Simulation summary

ScCl3 (R-3, no. 148) by HSE06 hybrid DFT -> calculated band gap 5.5 eV
LiMgPO4 (Pnma) by DFT (PBEsol) -> electronic permittivity 2.73
zinc-blende BeSe (F-43m) by r2SCAN meta-GGA -> lattice constant a 5.170 Å; vs measured: a = 5.139 Å (sphalerite, 298 K)
cubic Laves phase ZrCo2 by HSE06 hybrid DFT -> energy of formation -0.2 eV/atom; vs measured: formation enthalpy -107 kJ/mol (298 K, direct synthesis calorimetry)
PbCrO4 (P21/c, no. 14) by HSE06, corrected for spin-orbit coupling -> energy of formation -1.4 eV/atom; vs measured: formation enthalpy -930.9 kJ/mol (298.15 K)
Nd4InSbS9 (P43212, no. 96) by r2SCAN0 -> volume 24 Å³/atom; vs measured: volume 23.53 Å³/atom (293 K, diffraction)
tarapacaite (K2CrO4) by DFT-LDA (remark: the highest polar mode's) -> TO phonon at Γ 987 cm⁻¹
layered monoclinic GeS2 by DFT (PBE) (remark: it relaxed far from the starting structure) -> energy of formation -0.3 eV/atom; vs measured: formation enthalpy -125 kJ/mol (at 298 K, by fluorine bomb calorimetry)
B2 RuAl by DFT (PBEsol) -> net moment 0.0 μB/atom
chalcanthite (CuSO4·5H2O) by DFT (PBE) -> lattice constant a 5.992 Å, lattice constant b 6.065 Å, lattice constant c 11.342 Å, cell angle α 78.85 degrees, cell angle β 81.97 degrees, cell angle γ 74.30 degrees; vs measured: a = 5.968, b = 6.096, c = 10.637 Å (single crystal, 100 K, single-crystal X-ray diffraction, on the paper's own axes)
rhodochrosite (MnCO3) by HSE06+D3 (remark: D3 may have made this false) -> isotropic shear modulus 49.1 GPa, isotropic Young's modulus 129 GPa, isotropic Poisson's ratio 0.313, elastic constant C11 227 GPa, elastic constant C12 97.6 GPa, elastic constant C13 77.5 GPa; vs measured: C11 224 GPa (Brillouin scattering), C12 93 GPa (Brillouin scattering), C13 76 GPa (Brillouin scattering)
CsCl-type CsI (Pm-3m, no. 221) by revPBE+D3 -> lattice constant a 4.614 Å; vs measured: a = 4.56 Å (CsCl type)
SrIn2As2 (P63/mmc, no. 194) by HSE06+D3 -> bulk modulus 56 GPa
Ag2In2GeSe6 (Cc, no. 9) by vdW-DF-cx -> energy of formation -0.3 eV/atom
Zn3P2S8 (P-4n2, no. 118), at the r2SCAN geometry by evGW0 -> calculated band gap 4.3 eV; vs measured: band gap 3.12 eV (optical)
CaCu5-type LaNi5 (P6/mmm) by r2SCAN0 -> volume 15 Å³/atom; vs measured: volume 14.42 Å³/atom (diffraction)
A15 Mo3Si (Pm-3n, no. 223) by r2SCAN meta-GGA -> energy of formation -0.3 eV/atom; vs measured: formation enthalpy -0.3244 eV/atom (298 K, combustion calorimetry)
NiO (Fm-3m, no. 225) by DFT (PBE) -> spin moment of Ni 1.37 μB; vs measured: ordered moment 1.77 μB (rocksalt (cubic), antiferromagnetic, for Ni)
NaV2O4 (C2/c, no. 15) by revTPSS (remark: in its own antiferromagnetic order) -> net moment 0.0 μB/atom
delta-TiN by DFT-LDA -> longitudinal speed of sound 10.4 km/s, transverse speed of sound 6.14 km/s, Debye temperature 966 K; vs measured: longitudinal speed of sound 9.4 km/s (Brillouin scattering), transverse speed of sound 5.72 km/s (Brillouin scattering), Debye temperature 650 K
Eu (Im-3m) by r2SCAN meta-GGA (remark: in its own antiferromagnetic order) -> net moment 0.0 μB/atom
CsMnBr3 (P63/mmc) by vdW-DF-cx -> spin moment of Mn 4.33 μB; vs measured: ordered moment 3.3 μB (for Mn, neutron diffraction)
B1 RbF by r2SCANh -> energy of formation -2.9 eV/atom; vs measured: formation enthalpy -131 kcal/mol (rock salt)
cubic Mg2Ge by r2SCAN-L -> energy of formation -0.3 eV/atom; vs measured: formation enthalpy -103 kJ/mol (least negative of the published measurements)
V2AlC MAX phase (P63/mmc) by revPBE -> energy of formation -0.5 eV/atom; vs measured: formation enthalpy -188 kJ/mol (give or take 0.037, at 298 K, from a reaction's equilibrium temperature)
CoTa2O6 (P42/mnm, no. 136) by r2SCAN0 -> calculated least direct gap 5.12 eV; vs measured: optical gap 3.22 eV (taking the gap as direct, at an unstated temperature, by diffuse reflectance, on a powder)
C1b MnPtSn by PBE+D3 -> lattice constant a 6.148 Å; vs measured: a = 6.25 Å (cubic half-Heusler, 300 K, powder XRD)
Hf3Ge2 (P4/mbm, no. 127) by r2SCAN0 -> volume 19 Å³/atom
α-KHF2 by HSE06 hybrid DFT (remark: the highest of several in any direction) -> LO phonon at Γ 1711 cm⁻¹
cubic AlN (F-43m, no. 216) by OFR2 -> energy of formation -1.5 eV/atom; vs measured: AlN (P63mc): formation enthalpy -318 kJ/mol (298.15 K)
Pd2MnSn (Fm-3m, no. 225) by r2SCAN0 -> energy of formation -0.7 eV/atom
chalcopyrite MgSiP2 by DFT (PBEsol) -> energy of formation -0.4 eV/atom